First-principles data

According to PBEsol, antiperovskite Co₃InN has a total DOS at the Fermi energy of 0.599 states/eV per atom, a spin polarization ratio near the Fermi energy of -25.33 % and a largest single-site spin moment (m_max) of 0.877 μB.
At the PBEsol level, TaWC₂ (R3̄m) (remark: doubtful: it includes the strain energy of another functional's geometry) shows a formation energy of -0.24 eV per atom.
According to EAM (force field), Ta₂CoCu (P4/mmm) (remark: doubtful: it relaxed to a cell whose proportions differ from the given one's by over 8%) has a G_VRH of 42.10 GPa, a Hill-averaged Young's modulus of 114.3 GPa, a c11 of 186.2 GPa, a c12 of 90.00 GPa, a c13 of 180.3 GPa and a c33 of 265.1 GPa.
At the r2SCAN+rVV10 level, Ge₂SbBiTe₅ (P3m1) shows a formation energy of -0.12 eV per atom.
At the PBEsol level, Sr₂HfTiO₆ (I4/m) (-1.5% (001) biaxial strain, out-of-plane dimension fixed) (remark: doubtful) shows a strain energy of 7.355 meV/atom.
According to r²SCAN, Zn₂SSe (P3m1) has a formation energy of -0.90 eV per atom.
At the PBEsol level, Fe₂PI (R3̄m) shows an average volume per atom of 15.4 Å³/atom.
According to r²SCAN, PbSe₂O₅ (P2₁/c) (under uniaxial strain of -1% in the [010] direction) has a longest center-to-vertex distance in the Se coordination polyhedron of 1.855 Å and a mean lateral strain ε_lat of 0.212 %.
According to EAM (force field), Fe₂Co₃Ni₃ (P4̄m2) has a c44 of 107.3 GPa.
According to PBEsol, Sc₂AlN₃ (P3̄m1) has a ρ of 4.311 g/cc, a mean nearest-neighbor separation of 2.153 Å, a lattice parameter along the a axis of 3.075 Å, a c lattice constant of 7.475 Å and an average distance from the Al site to its 6 nearest neighbors of 2.103 Å.
According to PET-MAD-S 1.6 (machine-learned potential), Sr₂HfRuO₆ (P4/mbm) (biaxially strained by +1% in the (001) plane) has a strain energy of 2.657 meV/atom and an average in-plane stress (σxx + σyy)/2 (tensile > 0) of 3.277 GPa.
According to r²SCAN, Sb₃B₅N₈ (P3m1) (remark: doubtful: it includes the strain energy of another functional's geometry) has a formation energy of 0.15 eV per atom.
At the PET-OMat-S (machine-learned potential) level, Cd₄SeTe₃ (Cm) (biaxially strained by +1.2% in the (100) plane) shows an average volume per atom of 35.2 Å³/atom.
At the PBEsol level, Ga2S2Te (I41md) (+2.4% biaxial strain in the (001) plane) shows a me* of 0.42 m₀.
According to optB86b-vdW, ThPt₂Si₂ (P4/nmm) has an electronic density of states near the Fermi level (within about 0.2 eV) of 0.332 states/eV per atom.
According to PBEsol, MnZnTi₂O₆ (R3) has a largest single-site spin moment (m_max) of 4.210 μB.
At the RPBE level, CsAlSeTe (Fmmm) shows a calculated electronic band gap of 2.26 eV.
According to PBE, TiMoC (P3m1) (biaxially strained by +2.4% in the (101̄0) plane) (remark: doubtful: the cells may differ in a second way, such as a distortion that only some of them made, so their differences needn't come from the stated change) has a ρ of 6.666 g/cc, a mean nearest-neighbor separation of 2.100 Å, a shortest center-to-vertex distance in the C coordination polyhedron of 2.097 Å, a longest center-to-vertex distance in the C coordination polyhedron of 2.145 Å and a lattice strain Δd/d0 of the (101̄0) planes of -2.177 %.
At the PBE+U level, Cs2Bi2Ni2O7 (P-3m1) shows a lattice parameter along the a axis of 6.002 Å and a c lattice constant of 9.036 Å.
According to r2SCAN+rVV10, SrCu₂PbSe₄ (Ama2) (remark: doubtful: it includes the strain energy of another functional's geometry) has a formation energy of -0.75 eV per atom.
At the r²SCAN level, NaVW₂O₈ (P2/c) shows a net spin moment of 0.00 μB per atom.
According to HSE06@PBE, GaInO3 (R3m) has a calculated lowest direct band-gap energy E_dir of 2.142 eV. Experiment gives GaInO3 (β-Ga2O3 type, C2/m) a band gap of 3.3 eV (approximate).
According to PBE, SnWO₅ (Pm) (under uniaxial strain of -2.4% in the [001] direction) has a lattice parameter along the a axis of 3.843 Å, a b-axis length of 3.799 Å, a c lattice constant of 6.672 Å, a ρ of 6.565 g/cc, a mean nearest-neighbor separation of 1.908 Å and a shortest center-to-vertex distance in the W coordination polyhedron of 1.811 Å.
According to r²SCAN, ScNbFe₄ (P6̄m2) (at p = 7.5 GPa) has a net spin moment of 1.17 μB per atom. When Sc0.5Nb0.5Fe2 (alloy, P63/mmc) at ambient pressure is measured, the saturation moment per atom is 0.1433 μB (4 K, magnetometry).
According to GLLB-SC, Mo₂Se₃Te (P3m1) (biaxially strained by -2.4% in the (0001) plane) has a me* of 0.44 m₀.
According to AM05, an atomically thin sheet of LiAlI₄ (lattice parameters set to LiFeI₄ values) has an electron affinity χ of 3.99 eV.
According to LDA, LaOCl (P4/nmm) has an average volume per atom of 18.3 Å³/atom. Experimentally, it has a volume of 19.46 Å³/atom (diffraction).
At the PBEsol level, Ba₂Si (Fm3̄m) (biaxially strained by -1.5% in the (001) plane) shows a calculated electronic band gap of 0.00 eV.
At the vdW-DF2 level, Se (Pmma) (+1.2% biaxial strain in the (100) plane) shows an electronic density of states near the Fermi level (within about 0.2 eV) of 0.670 states/eV per atom, a strain energy of 1.869 meV/atom and an average in-plane stress (σxx + σyy)/2 (tensile > 0) of 0.732 GPa.
At the PBEsol level, PtFe3 (P4/mmm) (on the lattice of MnFe3) shows a min. optical phonon freq. at Γ (imag. as negative) of 172.1 cm-1.
According to MACE-MPA-0 (machine-learned potential), YMn₃Nb₃Ge₆ (P6mm) (biaxially strained by +1.6% in the (0001) plane) has an average volume per atom of 17.7 Å³/atom.
At the MACE-MPA-0 (machine-learned potential) level, BaCa₂Ti₃O₉ (Cmmm) (at p = 4.5 GPa) shows an average volume per atom of 11.9 Å³/atom.